According to PBE, DyFe6Ni4Si2 in Immm has a volume per atom of 12.4 A^3/atom. According to r2SCAN, hexagonal diamond Sn in P63/mmc has a volume per atom of 35.3 A^3/atom. Experimentally, Sn (I41/amd) has a volume of 27.05 Å³/atom (diffraction). According to PBE, Pb3ZrTi2O9 in P4mm (+0.8% uniaxial strain along [001]) has a volume per atom of 14.5 A^3/atom. At the MACE-MPA-0 (machine-learned potential) level, Sr2BiNbO6 in P4/mmm shows a volume per atom of 15.6 A^3/atom. According to SevenNet-l3i5 (machine-learned potential), tetragonal ZrAl3 (+1% biaxial strain in the (001) plane) has a volume per atom of 17.7 A^3/atom. Measurements on unstrained ZrAl3 (I4/mmm) find a volume of 17.26 Å³/atom (diffraction). According to r2SCAN, Ag3Cu3Sn2 in Pmm2 (+1.5% biaxial strain in the (100) plane) has a volume per atom of 16.7 A^3/atom. At the r2SCAN level, TaNb7C4N4 in C2 (+1.6% biaxial strain in the (001) plane) shows a volume per atom of 11.4 A^3/atom. According to PBEsol, Mn2Fe2PdNi3 in P4mm has a volume per atom of 11.9 A^3/atom. According to LDA, ordered NbWSe3.5Te0.5 in Cm has a volume per atom of 20.9 A^3/atom. According to SevenNet-l3i5 (machine-learned potential), ordered In0.5Ga0.25Al0.25P in P-4m2 has a volume per atom of 23.5 A^3/atom. At the PET-OMat-S (machine-learned potential) level, TaSi3C2Ge2 in Pm (+1.6% uniaxial strain along [100]) shows a volume per atom of 14.7 A^3/atom. At the PBEsol level, HfTi2VO8 in Imm2 shows a volume per atom of 10.7 A^3/atom. According to PBEsol, NbMnCoAl in F-43m has a volume per atom of 12.7 A^3/atom. At the PBEsol level, GaNbO4 in C2/m (+1.5% biaxial strain in the (010) plane) shows a volume per atom of 12.7 A^3/atom. Experimentally, unstrained GaNbO4 (C2) has a volume of 12.59 Å³/atom (diffraction). According to PBEsol, Ruddlesden-Popper Sr2ZrO4 in I4/mmm has a volume per atom of 15.3 A^3/atom. At the PBE level, RhNiAl2 in P4/mmm (+1.2% uniaxial strain along [001]) shows a volume per atom of 12.9 A^3/atom.